1. La2W4Si3GeC2 in I4mm: DFT-PBEsol average volume per atom 16.2 Å^3/atom
2. MoN in P6_3/mmc, uniaxially strained by -0.75% along [0001]: DFT-r2SCAN average volume per atom 9.9 Å^3/atom [experiment: unstrained MoN (P63mc): volume 10.01 Å³/atom (diffraction)]
3. Ga3B2As5 in R3m: DFT-r2SCAN average volume per atom 19.0 Å^3/atom
4. LaFe2Ge2 in I4/mmm: DFT (LDA) average volume per atom 16.4 Å^3/atom
5. Ti3Rh2Ag in P4/mmm: TM (remark: doubtful) average volume per atom 15.5 Å^3/atom
6. NiAl in Pmmn: DFT-r2SCAN average volume per atom 11.9 Å^3/atom [experiment: NiAl (Pm-3m): volume 11.96 Å³/atom (diffraction)]
7. Pd3S2 in R32: HISS average volume per atom 17.0 Å^3/atom
8. Ca2CdZnSe4 in R3m: PET-MAD-S 1.6 (machine-learned potential) average volume per atom 30.4 Å^3/atom
9. ScAlGa in Cmcm: PET-OMat-S (machine-learned potential) average volume per atom 18.4 Å^3/atom
10. ScZrN2 in C2/m: vdW-DF3-opt2 average volume per atom 11.6 Å^3/atom
11. Zr3S2Se4 in P-3m1, -2% equibiaxial strain in (0001): r2SCAN+D3(BJ) average volume per atom 23.8 Å^3/atom
12. Al3Tl2P3S3 in Pm: optB88-vdW average volume per atom 24.1 Å^3/atom
13. SrHfAu2 in P4/mmm: SevenNet-l3i5 (machine-learned potential) average volume per atom 23.2 Å^3/atom
14. Zn3PdAg in C2/c, at 5 GPa: r2SCAN+D3(BJ)+SOC average volume per atom 13.9 Å^3/atom
15. Ba4N2BrI in R-3m: BEEF-vdW average volume per atom 31.6 Å^3/atom
16. CuSn4 in Ccce, uniaxially strained by +2% along [010]: HISS average volume per atom 24.0 Å^3/atom
17. Ag3Au5 in Amm2: DFT-r2SCAN average volume per atom 17.5 Å^3/atom
18. MgLiVO4 in Cmcm: DFT-HSE06 average volume per atom 10.7 Å^3/atom [experiment: volume 10.80 Å³/atom (293 K, diffraction)]
19. GaPO4 in I-4: PET-OMat-S (machine-learned potential) average volume per atom 15.6 Å^3/atom [experiment: GaPO4 (P3121): volume 12.60 Å³/atom (173 K, diffraction)]
20. ZnBr2 in P4_2/nmc: PBEsol+D3(BJ) average volume per atom 25.0 Å^3/atom [experiment: ZnBr2 (I41/acd): volume 29.42 Å³/atom (diffraction)]
21. CoNiCu2 in I-4m2: DFT-PBEsol average volume per atom 10.8 Å^3/atom
22. LaIrZn in P-6m2, +0.8% uniaxial strain along [1-100]: DFT-HSE06 average volume per atom 22.0 Å^3/atom
23. Pb3Si4Ge in Pm: PET-MAD-S 1.6 (machine-learned potential) average volume per atom 27.5 Å^3/atom
24. Sn4GeSi3 in R3m: optB86b-vdW average volume per atom 27.9 Å^3/atom